Formula, Space group, Case, Theory, E_form [eV/atom], measured
Cs2GeI4, I4/mmm, -, r2SCAN+rVV10, -1.17, -
In9Ni2K, "P6/mmm, no. 191", -, r2SCAN+rVV10, -0.19, -
MoW15B16, "C2, no. 5", -, r²SCAN, -0.38, -
NaGaP, C2/m, -, r2SCAN+rVV10, -0.44, -
Mg5Te4S, "I-4m2, no. 119", -, r2SCAN+rVV10, -1.13, -
IrRu3, "P6_3/mmc, no. 194", -, r²SCAN, -0.06, -
MgSbF5, "C2/c, no. 15", -, r2SCAN+rVV10, -3.02, -
IrTi5, "Cmmm, no. 65", -, GGA-PBEsol, -0.31, -
Bi2Sr4O, "I4/mmm, no. 139", -, r2SCAN+rVV10, -1.74, -
C40 NbSi2, P6422, -, r²SCAN, -0.54, "formation enthalpy = -138.1 kJ/mol (hexagonal, 298 K)"
Zn6Fe, "C2/m, no. 12", -, r²SCAN, 0.03, -
Zn2AsI, "I-42d, no. 122", -, HSE, -0.44, -
KScSe4, P4/nbm, -, r2SCAN+rVV10, -1.23, -
AuLaGe, "P6_3mc, no. 186", -, r²SCAN, -0.98, -
BiYTe3, "R3m, no. 160", -, r2SCAN+rVV10, -0.95, -
Sc3GaO6, Ia-3, no spin, r²SCAN, -3.37, -
lautite (CuAsS), -, -, GGA-PBEsol, -0.19, "formation enthalpy = -64.11 kJ/mol (298 K, EMF with Cu+ solid electrolyte)"
Ca2BiMnO6, Cmc21, -, r²SCAN, -2.33, -
Zr5NiSb3, P63/mcm, -, r²SCAN, -0.80, -
HfNi2Sb, "P6_3/mmc, no. 194", -, r2SCAN+rVV10, -0.56, -
SrCaO4, "C2, no. 5", -, r²SCAN, -2.11, -
AuCu7, "P4/mmm, no. 123", -, r2SCAN+rVV10, -0.01, -
MnFe6Ge, Fm-3m, -, r²SCAN, 0.03, -
Mn3O4, "I4_1/amd, no. 141", -, r2SCAN+U+rVV10, -2.06, formation enthalpy = -1386 kJ/mol (298 K)
Hg4GeS6, "Cc, no. 9", -, HSE, -0.27, -
orthorhombic RuZrP, -, -, r²SCAN, -1.22, -
AgAs2, C2/c, -, r²SCAN, 0.04, -
CuIn3Sb2Te2, Cmm2, -, r2SCAN+rVV10, -0.24, -
Ga4Se3, "Pnnm, no. 58", -, r2SCAN+rVV10, -0.48, -
Zn5Mn2, "C2/c, no. 15", -, r²SCAN, -0.06, -
Ga16AgZr31, "Fmm2, no. 42", -, r²SCAN, -0.51, -
VTaCu6S8, "P-4m2, no. 115", -, HSE, -0.74, -